DFT results

Cd2SeTe (space group P-4m2)
functional: DFT (r2SCAN)
mean atomic volume: 32.0 Å^3/atom

rocksalt CdTe, -1.5% (111) biaxial strain
functional: vdW-DF3-opt2
mean atomic volume: 27.3 Å^3/atom
measured: unstrained CdTe (F-43m): volume 34.01 Å³/atom (diffraction)

Si3GeSn2 (space group P3m1, no. 156), -2% (0001) biaxial strain
functional: GFN1-xTB (tight binding)
mean atomic volume: 25.0 Å^3/atom

CrPt2Al (space group P4/mmm, no. 123)
functional: DFT (PBEsol)
mean atomic volume: 14.3 Å^3/atom

NiFe (space group Pm-3m, no. 221)
functional: SevenNet-l3i5 (machine-learned potential)
mean atomic volume: 11.3 Å^3/atom
measured: NiFe (P4/mmm): volume 11.49 Å³/atom (diffraction)

In2B4PSb5 (space group P3m1, no. 156)
functional: DFT (PBEsol)
mean atomic volume: 21.0 Å^3/atom

TiPt3Au2 (space group Cmmm, no. 65)
functional: BEEF-vdW
mean atomic volume: 16.5 Å^3/atom

Co4AgCu (space group Amm2, no. 38)
functional: hybrid DFT (HSE06)
mean atomic volume: 13.3 Å^3/atom

Ru4Pd4Ni (space group I4/mmm, no. 139), [001] axis strained uniaxially by +3%
functional: MACE-MPA-0 (machine-learned potential)
mean atomic volume: 14.4 Å^3/atom

Sc2RuNi (space group P4/mmm, no. 123)
functional: hybrid DFT (HSE06)
mean atomic volume: 16.0 Å^3/atom

WGaF6 (space group F-43m, no. 216)
functional: r2SCAN+SOC
mean atomic volume: 18.2 Å^3/atom

C6H9TlF3NO (space group P2_1/c, no. 14)
functional: r2SCAN+D3(BJ)
mean atomic volume: 9.8 Å^3/atom

Ta4RhFe3 (space group P4/mmm, no. 123)
functional: CHGNet 0.3.0 (machine-learned potential)
mean atomic volume: 14.8 Å^3/atom

ZnPo (space group F-43m)
functional: PBEsol+SOC
mean atomic volume: 31.5 Å^3/atom
measured: volume 31.39 Å³/atom (diffraction)

Mn3CuPtNi7 (space group Pmmm, no. 47)
functional: BEEF-vdW
mean atomic volume: 12.2 Å^3/atom

Sr2Zn3Al5 (space group P-4m2), +3% biaxial strain in the (110) plane
functional: PET-OMAD-S (machine-learned potential)
mean atomic volume: 21.4 Å^3/atom

Y2ZrIr3 (space group P4/mmm, no. 123)
functional: DFT (r2SCAN)
mean atomic volume: 19.3 Å^3/atom

Ga5Al3Te3Se5 (space group P3m1, no. 156)
functional: DFT-LDA
mean atomic volume: 25.6 Å^3/atom

YSn3 (space group I4/mmm, no. 139)
functional: HISS
mean atomic volume: 26.3 Å^3/atom

Cd6S2SeTe3 (space group P3m1, no. 156), -1.6% (10-10) biaxial strain
functional: SOGGA11
mean atomic volume: 33.1 Å^3/atom

CuTlSeS (space group P-4)
functional: PET-MAD-S 1.6 (machine-learned potential)
mean atomic volume: 23.8 Å^3/atom

WRhNi2 (space group I4/mmm, no. 139), -1.5% (100) biaxial strain
functional: AM05
mean atomic volume: 12.1 Å^3/atom

RbNiO6I (space group P312, no. 149)
functional: DFT (r2SCAN)
mean atomic volume: 15.3 Å^3/atom

WPd (space group P4/nmm, no. 129)
functional: DFT (PBEsol)
mean atomic volume: 15.1 Å^3/atom